With r2SCAN meta-GGA, we obtain for intermetallic TiVMo (P3m1, No. 156) an elastic shear modulus of 60.2 GPa, a Young's modulus (Y) of 162 GPa, a Poisson's ratio (μ) of 0.34, a theoretical density of 7.12 g/cm³, a bulk modulus of elasticity of 170 GPa and a universal anisotropy index A^U of 0.68. With r2SCAN meta-GGA, we obtain for Fe4NiIrSi2 (iron nickel iridium silicide) (P-4m2, No. 115) an elastic shear modulus of 89.4 GPa, a Young's modulus (Y) of 237 GPa, a Poisson's ratio (μ) of 0.33, a theoretical density of 9.42 g/cm³, a bulk modulus of elasticity of 226 GPa and a universal anisotropy index A^U of 1.3. Calculations on W2Ir9Pd (P4/mmm) with r2SCAN meta-GGA yield an elastic shear modulus of 207 GPa, a Young's modulus (Y) of 519 GPa, a Poisson's ratio (μ) of 0.25, a theoretical density of 21.1 g/cm³, a bulk modulus of elasticity of 350 GPa and a universal anisotropy index A^U of 0.20. With r2SCAN meta-GGA, we obtain for La3N2Se (P-3m1, No. 164) an elastic shear modulus of 54.3 GPa, a Young's modulus (Y) of 139 GPa, a Poisson's ratio (μ) of 0.28, a theoretical density of 6.74 g/cm³, a bulk modulus of elasticity of 105 GPa and a universal anisotropy index A^U of 0.17. Calculations on intermetallic Zn5Ga4Al2 (C2/m, No. 12) with r2SCAN meta-GGA yield an elastic shear modulus of 25.1 GPa, a Young's modulus (Y) of 67.5 GPa, a Poisson's ratio (μ) of 0.35, a theoretical density of 6.08 g/cm³, a bulk modulus of elasticity of 72.4 GPa and a universal anisotropy index A^U of 0.51. Calculations on cobalt cyanamide (P63/mmc, No. 194) with r2SCAN meta-GGA yield an elastic shear modulus of 39.2 GPa, a Young's modulus (Y) of 106 GPa, a Poisson's ratio (μ) of 0.36, a theoretical density of 4.04 g/cm³, a bulk modulus of elasticity of 109 GPa and a universal anisotropy index A^U of 3.0. With r2SCAN+rVV10, we obtain for Mn2TaSe6 (manganese tantalum selenide) (C2/m, No. 12) an elastic shear modulus of 21.9 GPa, a Young's modulus (Y) of 54.8 GPa, a Poisson's ratio (μ) of 0.25, a theoretical density of 6.44 g/cm³, a bulk modulus of elasticity of 31.8 GPa and a universal anisotropy index A^U of 2.5. With r2SCAN meta-GGA, we obtain for SrCaAuSi3 (Fmmm) an elastic shear modulus of 52.3 GPa, a Young's modulus (Y) of 127 GPa, a Poisson's ratio (μ) of 0.21, a theoretical density of 5.04 g/cm³, a bulk modulus of elasticity of 68.7 GPa and a universal anisotropy index A^U of 0.82. Calculations on RbMgBO3 (P213, No. 198) with r2SCAN meta-GGA yield an elastic shear modulus of 27.3 GPa, a Young's modulus (Y) of 71.5 GPa, a Poisson's ratio (μ) of 0.31, a theoretical density of 3.36 g/cm³, a bulk modulus of elasticity of 61.9 GPa and a universal anisotropy index A^U of 0.10. With r2SCAN meta-GGA, we obtain for CoPd5P (cobalt palladium phosphide) (P4/mmm, No. 123) an elastic shear modulus of 64.3 GPa, a Young's modulus (Y) of 172 GPa, a Poisson's ratio (μ) of 0.34, a theoretical density of 10.1 g/cm³, a bulk modulus of elasticity of 179 GPa and a universal anisotropy index A^U of 0.44. With r2SCAN meta-GGA, we obtain for Ti4GeN2S (P-6m2, No. 187) an elastic shear modulus of 112 GPa, a Young's modulus (Y) of 279 GPa, a Poisson's ratio (μ) of 0.25, a theoretical density of 5.39 g/cm³, a bulk modulus of elasticity of 183 GPa and a universal anisotropy index A^U of 0.17. With r2SCAN meta-GGA, we obtain for intermetallic MgHfPdCu (F-43m, No. 216) an elastic shear modulus of 46.8 GPa, a Young's modulus (Y) of 125 GPa, a Poisson's ratio (μ) of 0.34, a theoretical density of 9.43 g/cm³, a bulk modulus of elasticity of 127 GPa and a universal anisotropy index A^U of 0.52. With r2SCAN meta-GGA, we obtain for iridium monoboride (P4/nmm, No. 129) an elastic shear modulus of 156 GPa, a Young's modulus (Y) of 396 GPa, a Poisson's ratio (μ) of 0.27, a theoretical density of 15.8 g/cm³, a bulk modulus of elasticity of 283 GPa and a universal anisotropy index A^U of 0.24. Calculations on simple hexagonal elemental tin with r2SCAN meta-GGA yield an elastic shear modulus of 25.8 GPa, a Young's modulus (Y) of 66.8 GPa, a Poisson's ratio (μ) of 0.29, a theoretical density of 7.17 g/cm³, a bulk modulus of elasticity of 54.0 GPa and a universal anisotropy index A^U of 2.1. Experiment gives Sn (I41/amd) a Poisson's ratio of 0.36 and a bulk modulus of 53 GPa. Experiment gives Sn (white tin, I41/amd) a density of 7.28 g/cm³ (293 K). Experiment gives Sn (β (tetragonal), I41/amd) a shear modulus of 20.6 GPa and a Young's modulus of 44 GPa. Calculations on CaAl2As2 (R-3m) with r2SCAN meta-GGA yield an elastic shear modulus of 44.2 GPa, a Young's modulus (Y) of 108 GPa, a Poisson's ratio (μ) of 0.22, a theoretical density of 3.48 g/cm³, a bulk modulus of elasticity of 63.9 GPa and a universal anisotropy index A^U of 0.48. With r2SCAN+U, we obtain for SrWF6 (strontium tungsten fluoride) (P-1, No. 2) an elastic shear modulus of 17.0 GPa, a Young's modulus (Y) of 43.0 GPa, a Poisson's ratio (μ) of 0.27, a theoretical density of 5.15 g/cm³, a bulk modulus of elasticity of 20.6 GPa and a universal anisotropy index A^U of 14. Calculations on Li15Ge4 (I-43d) with r2SCAN meta-GGA yield an elastic shear modulus of 20.4 GPa, a Young's modulus (Y) of 49.6 GPa, a Poisson's ratio (μ) of 0.22, a theoretical density of 2.15 g/cm³, a bulk modulus of elasticity of 29.3 GPa and a universal anisotropy index A^U of 0.77. With r2SCAN+rVV10, we obtain for Hg2CdS3 (Cc) an elastic shear modulus of 14.1 GPa, a Young's modulus (Y) of 39.3 GPa, a Poisson's ratio (μ) of 0.40, a theoretical density of 6.64 g/cm³, a bulk modulus of elasticity of 62.3 GPa and a universal anisotropy index A^U of 1.6. Calculations on VCr2Mn (F-43m) with r2SCAN meta-GGA yield an elastic shear modulus of 105 GPa, a Young's modulus (Y) of 235 GPa, a Poisson's ratio (μ) of 0.11, a theoretical density of 6.64 g/cm³, a bulk modulus of elasticity of 101 GPa and a universal anisotropy index A^U of 0.12. Calculations on AlTi2V2S8 (aluminum titanium vanadium sulfide) (Imm2, No. 44) with r2SCAN meta-GGA yield an elastic shear modulus of 40.7 GPa, a Young's modulus (Y) of 102 GPa, a Poisson's ratio (μ) of 0.26, a theoretical density of 3.27 g/cm³, a bulk modulus of elasticity of 71.0 GPa and a universal anisotropy index A^U of 0.17. With r2SCAN+rVV10, we obtain for indium sesquitelluride (Imm2, No. 44) an elastic shear modulus of 13.7 GPa, a Young's modulus (Y) of 34.8 GPa, a Poisson's ratio (μ) of 0.27, a theoretical density of 5.65 g/cm³, a bulk modulus of elasticity of 24.7 GPa and a universal anisotropy index A^U of 1.3. In experiments on In2Te3 (β, F-43m), the density is 5.73 g/cm³ (300 K). With r2SCAN meta-GGA, we obtain for BiZr2O2 (bismuth zirconium oxide) (I4/mmm, No. 139) an elastic shear modulus of 71.9 GPa, a Young's modulus (Y) of 185 GPa, a Poisson's ratio (μ) of 0.28, a theoretical density of 8.63 g/cm³, a bulk modulus of elasticity of 142 GPa and a universal anisotropy index A^U of 0.12. With r2SCAN meta-GGA, we obtain for Zr3Nb2Ge3 (zirconium niobium germanide) (P63/mcm, No. 193) an elastic shear modulus of 73.0 GPa, a Young's modulus (Y) of 188 GPa, a Poisson's ratio (μ) of 0.29, a theoretical density of 7.56 g/cm³, a bulk modulus of elasticity of 148 GPa and a universal anisotropy index A^U of 0.62. Calculations on SrCoRuP2 (I-4m2) with r2SCAN meta-GGA yield an elastic shear modulus of 55.2 GPa, a Young's modulus (Y) of 140 GPa, a Poisson's ratio (μ) of 0.27, a theoretical density of 5.88 g/cm³, a bulk modulus of elasticity of 94.8 GPa and a universal anisotropy index A^U of 1.5.